Calculated properties

beta-Ti3Au was studied in MS2, where its formation enthalpy equals -0.40 eV atom⁻¹.
Within r2SCAN0, B4 ZnO is found to have a static k value of 7.8. In experiments on it, the static permittivity is 8.5 (wurtzite, averaged).
Within r2SCAN+D3, AlCl3 [C2/m] is found to have a formation enthalpy of -1.84 eV atom⁻¹. When it is measured, the formation enthalpy is -704.3 kJ/mol (298.15 K, evaluated thermochemical table).
Within r2SCAN+D4, rock-salt YbS [Fm-3m] is found to have a long-wavelength transverse optical (TO) phonon frequency of 232 cm-1. Experiment gives it a zone-centre TO phonon of 203 cm⁻¹ (77 K, IR).
Within r2SCAN+D3, Heusler Mn2VAl [Fm-3m] is found to have a formation enthalpy of -0.36 eV atom⁻¹.
Within r2SCAN, cubic Co3O4 is found to have an incompressibility of 230 GPa. When it is measured, the bulk modulus is 190.5 GPa (polycrystal, 295 K, resonant ultrasound spectroscopy).
sillenite Bi12SiO20 was studied in LDA, where its unit-cell parameter a equals 9.947 Å. Measurements on it find a = 10.103 Å (single crystal).
Within HSE06+D3, tetragonal BaC2 is found to have a mean atomic volume of 22.2 Å³ per atom.
Within B3LYP, MoSi2-type Hf2Cu [I4/mmm] is found to have a mean atomic volume of 19.4 Å³ per atom. In experiments on Hf2Cu (I4/mmm), the volume is 18.64 Å³/atom (diffraction).
Within BLYP, Li2In2GeS6 [Cc] is found to have a mean atomic volume of 25.4 Å³ per atom. Measurements on it find a volume of 22.29 Å³/atom (296 K, diffraction).
diamond (C) was studied in RPBE, where its optical dielectric constant equals 5.90. Measurements on it find an electronic permittivity of 5.7 (diamond).
tetragonal Mo2N was studied in AM05, where its incompressibility equals 322 GPa. In experiments on Mo2N (phase not stated), the bulk modulus is 301 GPa.
Within MS2, alpha-Mn2SiO4 is found to have a unit-cell parameter a of 10.524 Å, a length of lattice vector b of 6.250 Å and a c-axis lattice parameter of 4.884 Å. Measurements on it find a = 10.599, b = 6.253, c = 4.901 Å (neutron powder diffraction, on the paper's own axes).
hexagonal ReB2 [P63/mmc] was studied in LDA, where its unit-cell parameter a equals 2.874 Å and its c-axis lattice parameter equals 7.413 Å. Measurements on it find a = 2.9, c = 7.478 Å (hexagonal, powder).
ZrCl3 [P63/mcm] was studied in r2SCAN0, where its formation enthalpy equals -2.12 eV atom⁻¹. When ZrCl3 (phase not stated) is measured, the formation enthalpy is -179 kcal/mol (single crystal, 298.15 K).
δ′-LiAl3 [Pm-3m] was studied in r2SCAN0, where its formation enthalpy equals -0.09 eV atom⁻¹.